DFT results

Fe21O23 in #1; r²SCAN+U+rVV10; volume 10 A^3/atom
rubidium manganate in #62; r²SCAN+U; volume 18 A^3/atom
Co3PdTe8 in P2/m; r²SCAN+rVV10; volume 23 A^3/atom
strontium iodide in #62; r2SCAN meta-GGA; volume 44 A^3/atom [experiment: volume 42.38 Å³/atom (diffraction)]
Sc6As5Te in C2/m; r2SCAN meta-GGA; volume 21 A^3/atom
BiInS in C2/m; vdW-DF3-opt2; volume 29 A^3/atom
Zr5As2Te4 in #12; r²SCAN+rVV10; volume 25 A^3/atom
MnSc6Sb2 in #189; r2SCAN meta-GGA; volume 23 A^3/atom
MgMn6P4 in P-6m2; r2SCAN meta-GGA; volume 13 A^3/atom
NbLaSi in #129; DFT (PBEsol); volume 22 A^3/atom
K2NiF4-type ZrSr2O4; r²SCAN+rVV10; volume 15 A^3/atom
Pb8Te in R-3m; r2SCAN meta-GGA; volume 31 A^3/atom
AlCuSeS in #25; r²SCAN+rVV10; volume 20 A^3/atom
Rb2Na4Zn2O5 in P42/mnm, no spin; r²SCAN+rVV10; volume 16 A^3/atom
AlNiY3Te7 in #173; r2SCAN meta-GGA; volume 29 A^3/atom
CrGdB4 in #55; r²SCAN+rVV10; volume 10 A^3/atom